{"compound": "Ta4C3", "space_group": "R3m", "system": "neutral Ta vacancy (site 4 of 4), 28-atom cell, C-rich", "method": "WC", "remark": "doubtful: it includes the strain energy of another functional's geometry", "defect formation enthalpy ΔH_f [eV]": 4.4}
{"compound": "SbBN2", "space_group": "P3m1, no. 156", "system": "substitutional Se on the N site (Se_N) (site 2 of 4), 25% Se", "method": "rev-vdW-DF2", "lattice parameter a [Å]": 2.817, "lattice constant c [Å]": 16.28, "average distance from the dopant site to its 3 nearest neighbors [Å]": 2.817}
{"compound": "NiSi3P4", "space_group": "I-42m, no. 121", "method": "LDA", "lattice parameter a [Å]": 5.145, "lattice constant c [Å]": 10.29, "measured": "a = 5.16, c = 10.35 Å (diffraction)"}
{"compound": "CaSbAsO6", "space_group": "P312", "method": "r²SCAN+D3(BJ)", "ΔH_f [eV atom⁻¹]": -2.1}
{"compound": "Mg4P2Se", "space_group": "P4/mmm", "system": "neutral Mg vacancy (next to 2 P and 2 Se), 28-atom cell, from the pure elements", "method": "PBE+D3(BJ)", "remark": "doubtful: it includes the strain energy of another functional's geometry", "defect formation enthalpy ΔH_f [eV]": 2.3}
{"compound": "GeSSe", "space_group": "P2/m, no. 10", "system": "two-dimensional structure, 4 layers", "method": "PBE+D3(BJ)", "work function φ [eV]": 5.7}
{"compound": "SnGeSb2Se5", "space_group": "Cm, no. 8", "method": "r²SCAN", "atomic volume [Å^3/atom]": 28}
{"compound": "Y2Hf2O7", "space_group": "C2/m, no. 12", "system": "neutral vacancy on the O sublattice (V_O) (2-fold site), 33-atom cell, from the pure elements", "method": "GGA-PBEsol", "remark": "doubtful", "defect formation enthalpy ΔH_f [eV]": 6.4}
{"compound": "ScY2AlO6", "space_group": "P-6m2, no. 187", "system": "(11-20) surface plane, 3.5 Å film", "method": "r²SCAN+D3(BJ)", "γ_surf [J m-2]": 1.3}
{"compound": "R8 Si", "space_group": "R-3, no. 148", "system": "(11-20) surface plane, 7.0 Å film, hydrogen-capped", "method": "GGA-PBEsol", "theoretical E_gap [eV]": 1.2, "measured": "bulk Si (crystalline, Fd-3m): band gap = 1.1 eV"}
{"compound": "ordered Sn0.25Si0.75", "space_group": "R3m, no. 160", "system": "substitutional Ga on the Si site (Ga_Si) (next to 3 Si and 1 Sn), under +3% of biaxial strain in the (0001) plane ({111} on the underlying cubic axes), 1 in 21", "method": "GGA-PBEsol", "energy of substitution [eV]": 0.0}
{"compound": "PdPtSTe", "space_group": "R3m, no. 160", "system": "two-dimensional structure, 3 layers", "method": "rev-vdW-DF2", "remark": "doubtful", "work function φ [eV]": 5.8}